First-principles data

* MnO₆Pb₂Te (No. 225): vdW-DF2 (remark: not the ground state) calculated band gap 0.3 eV
* Cu₂GeLa₆Se₁₄Si (No. 143), ε = -3.6% along [1-100], all other strain components zero: HSE06 calculated band gap 2.3 eV
* AsBaHHg (No. 129), -0.5% (001) biaxial strain: r2SCAN calculated band gap 0.0 eV
* L10 CdPt: r2SCAN calculated band gap 0.0 eV
* spinel CdIn2O4 (Fd-3m), -1.2% biaxial strain in the (111) plane: HSE06 calculated band gap 2.6 eV
* baddeleyite-type NNbO: B1WC calculated band gap 2.8 eV; vs measured: NNbO (P21/c): band gap 2.1 eV (film)
* intermetallic HfZnNiAl (No. 216): HSE06 calculated band gap 0.0 eV
* AlGa₃NP₃ (No. 160): vdW-DF-cx (remark: doubtful: the gap is so narrow that the bands may be crossed or inverted) calculated band gap 0.1 eV
* B2AsP (P-4m2): r2SCAN calculated band gap 1.3 eV
* cesium silver scandium chloride Cs₂AgScCl₆ (No. 225): B3PW91 calculated band gap 5.2 eV
* In₄S₃SeTe₂ (No. 160): vdW-DF3-opt2 calculated band gap 0.0 eV
* AsGaIn₄Sb₄ (No. 160): r2SCAN calculated band gap 0.0 eV
* Ga₂In₂P₃Sb (No. 35): PBEsol (remark: doubtful: the gap is so narrow that the bands may be crossed or inverted) calculated band gap 0.0 eV
* TaWTi (Amm2), on the lattice of TaWMo: PBEsol calculated band gap 0.0 eV
* Cu₂HgSe₂SiTe₂ (No. 42): r2SCAN (remark: doubtful: the gap is so narrow that the bands may be crossed or inverted) calculated band gap 0.1 eV
* AsBiLu₄PSb (No. 10): rev-vdW-DF2 calculated band gap 0.0 eV
* AsK₂Mg₂P (No. 11), superlattice with a 2 + 2 repeat: GW (G0W0@HSE06) calculated band gap 2.6 eV
* B5PAsSb3 (R3m): HSE06 calculated band gap 1.1 eV
* lithium platinum fluoride LiPtF₆ (No. 148): HSE06 calculated band gap 0.0 eV
* LiNOPb (No. 160), at the lattice parameters of LiGeNO: r2SCAN calculated band gap 0.3 eV
* Ge₆SSeTe₄ (No. 156): rMS-RPBEl calculated band gap 0.4 eV
* Cl₄Cs₂F₂Ge (No. 139), 1 GPa: HSE06 calculated band gap 4.4 eV
* intermetallic VRhSn (No. 216): WC calculated band gap 0.4 eV
* GeLa₂SnZn₂ (No. 187): HSE06 calculated band gap 0.0 eV